First-principles data

formula; symmetry; case; method; remark; result; measured
Hf2S (dihafnium sulfide); P63/mmc; substitutional carbon impurity at the sulfur site, 1 in every 8 substituted; DFT (PBEsol); -; density of states within about 0.4 eV of the Fermi energy 0.430 states/eV per atom; -
Ba1 Hg1 S4 Sn1; Ama2; substitutional niobium impurity at the tin site, 1 in every 4 substituted; DFT (PBEsol); doubtful: the moment doesn't fit the electron count, so bands are partly filled on this k-mesh; "computed width of the largest electronic gap close to EF 1.123 eV; computed electronic gap between occupied and empty levels 0.000 eV"; undoped Ba1 Hg1 S4 Sn1 (Ama2): band gap 2.77 eV (powder)
C8 Nb3 Si5; P3m1; substitutional tantalum impurity at the niobium site (site 3 of 3), x_Ta = 8.33%; DFT (PBEsol); -; density of states within about 0.4 eV of the Fermi energy 0.350 states/eV per atom; -
Na1 Rh1 Se2; R3m; -; DFT (PBEsol); -; ΔEf -0.68 eV/atom; -
CsRbNa2Se2; P4mm; neutral Rb vacancy, 24-atom cell, from the pure elements; AM05; doubtful: it includes the strain energy of another functional's geometry; formation enthalpy 2.50 eV; -
As6 Bi2 Sn3; Cm; -; DFT (PBEsol); -; density of states within about 0.4 eV of the Fermi energy 0.297 states/eV per atom; -
C1 Ge1 Si2(010); Cm; 5.0-Å-thick slab; DFT (PBEsol); -; density of states within about 0.2 eV of the Fermi energy 0.283 states/eV per atom; -
Ag1 Sb1 Sn2; R-3m; -; DFT (PBEsol); -; ΔEf 0.04 eV/atom; -
Ag1 Rb2 S4 Ta1(010); Fddd; 10.1-Å-thick slab; DFT (PBEsol); -; electron affinity (EA) 3.20 eV; -
CuAlCl4 (cuprous tetrachloroaluminate); I-4; substitutional zinc impurity at the copper site, x_Zn = 12.5%; r2SCAN+D3(BJ); doubtful: it relaxed to a cell whose proportions differ from the given one's by over 8%; "computed width of the largest electronic gap close to EF 1.386 eV; computed electronic gap between occupied and empty levels 0.893 eV"; undoped CuAlCl4 (P-42c): optical gap 4.39 eV (powder, diffuse reflectance)
Ag1 Al5 Ni4(110); P4/mmm; 4.1-Å-thick slab; DFT (PBEsol); -; computed Eg 0.00 eV; -
Al4 Ge2 La3; C2/m; substitutional bismuth impurity at the germanium site, 1 in every 6 substituted; HSE06 hybrid DFT; -; density of states within about 0.4 eV of the Fermi energy 0.260 states/eV per atom; -